Computed values

Nb2Zr3C4 (C2/m) by r2SCAN meta-GGA → mean atomic volume 13.7 Å3/atom
Hf2ZrGeO8 (Cm) by MACE-MPA-0+D3(BJ) (machine-learned potential) → mean atomic volume 13.4 Å3/atom
C6H8O4 (P1), at 1 GPa by rVV10 → mean atomic volume 8.3 Å3/atom [experiment: C6H8O4 (P1) at ambient pressure: volume = 9.21 Å³/atom (293 K, diffraction)]
B8P6SbAs (Amm2), -3.6% uniaxial strain along [001] by DFT (PBEsol) → mean atomic volume 12.2 Å3/atom
Sn2AuCo9 (P-3m1) by DFT (PBEsol) → mean atomic volume 12.5 Å3/atom
Ga2HgO2Se2 (P1) by SevenNet-l3i5 (machine-learned potential) → mean atomic volume 21.1 Å3/atom
Ti2Sc3N4 (R-3m) by N12 → mean atomic volume 11.4 Å3/atom
Bi4SSeTe4 (R3m), -2% uniaxial strain along [11-20] by GFN1-xTB (tight binding) → mean atomic volume 27.9 Å3/atom
CuCo3 (P-6m2), +0.8% biaxial strain in the (0001) plane by DFT (PBEsol) → mean atomic volume 10.7 Å3/atom
TiSe2 (R-3m) by r²SCAN+rVV10 → mean atomic volume 22.4 Å3/atom [experiment: TiSe2 (P-3m1): volume = 21.60 Å³/atom (diffraction)]
MoWSe4 (Cmm2) by GFN1-xTB (tight binding) (remark: doubtful: it relaxed to a cell whose proportions differ from the given one's by over 8%) → mean atomic volume 19.5 Å3/atom
3R-AlCuO2, -2% uniaxial strain along [0001] by PET-MAD-S 1.6 (machine-learned potential) → mean atomic volume 9.8 Å3/atom [experiment: unstrained AlCuO2 (R-3m): volume = 10.04 Å³/atom (diffraction)]
HfMnCoPt (Pmmm) by BLYP → mean atomic volume 15.5 Å3/atom
CrLi2Br4 (C2/m), +1.6% biaxial strain in the (010) plane by r2SCAN meta-GGA → mean atomic volume 24.1 Å3/atom
Zn3P2O8 (P-1), -1.5% uniaxial strain along [010] by DFT (PBEsol) → mean atomic volume 11.2 Å3/atom [experiment: unstrained Zn3P2O8 (C2/c): volume = 12.80 Å³/atom (diffraction)]
Cu2Pt3Fe2 (C2/m) by DFT (PBEsol) → mean atomic volume 13.1 Å3/atom
monoclinic CdSiO3, -2% uniaxial strain along [010] by DFT (PBEsol) → mean atomic volume 12.6 Å3/atom [experiment: unstrained CdSiO3 (P21/c): volume = 12.62 Å³/atom (293 K, diffraction)]
IrN2 (P21/c), -1.5% biaxial strain in the (100) plane by r2SCAN meta-GGA → mean atomic volume 9.0 Å3/atom
GaInP2 (Cmmm) by r2SCAN meta-GGA → mean atomic volume 19.2 Å3/atom
Sn2In2Cu5 (P-3m1), at 0.5 GPa by r2SCAN meta-GGA → mean atomic volume 18.9 Å3/atom
SbAs3Se2Te4 (Pm) by MACE-MPA-0+D3(BJ) (machine-learned potential) → mean atomic volume 27.1 Å3/atom
tetragonal CHN (I4mm), at 1 GPa by MACE-MPA-0+D3(BJ) (machine-learned potential) (remark: doubtful: it relaxed to a cell whose proportions differ from the given one's by over 8%) → mean atomic volume 10.2 Å3/atom
Sn2Zn2P3Sb (C2) by r2SCAN meta-GGA → mean atomic volume 24.6 Å3/atom
IrRuO4 (Cmmm), +3% uniaxial strain along [010] by DFT (PBEsol) → mean atomic volume 10.7 Å3/atom
TmCuGe (P63mc), -2.4% uniaxial strain along [11-20] by SevenNet-0 (machine-learned potential) → mean atomic volume 18.3 Å3/atom
Al4CuCoTi2 (R-3m), -1% biaxial strain in the (11-20) plane by DFT (PBEsol) → mean atomic volume 13.8 Å3/atom
Cd4HgS5 (I-4) by PET-OMat-S+D3(BJ) (machine-learned potential) → mean atomic volume 25.3 Å3/atom
Pd6InTe (P4/mmm), +1% uniaxial strain along [110] by DFT (PBEsol) → mean atomic volume 16.0 Å3/atom
alpha-B2O3 (P3121) by r²SCAN+rVV10 → mean atomic volume 8.8 Å3/atom [experiment: volume = 9.05 Å³/atom (diffraction)]
CdHgMg2Se4 (P31m) by HSE06 hybrid DFT → mean atomic volume 27.8 Å3/atom
In12NiCo (I4/mmm) by DFT (PBEsol) → mean atomic volume 22.6 Å3/atom
Nb2SrSe6 (P-31m) by HSE06 hybrid DFT → mean atomic volume 28.4 Å3/atom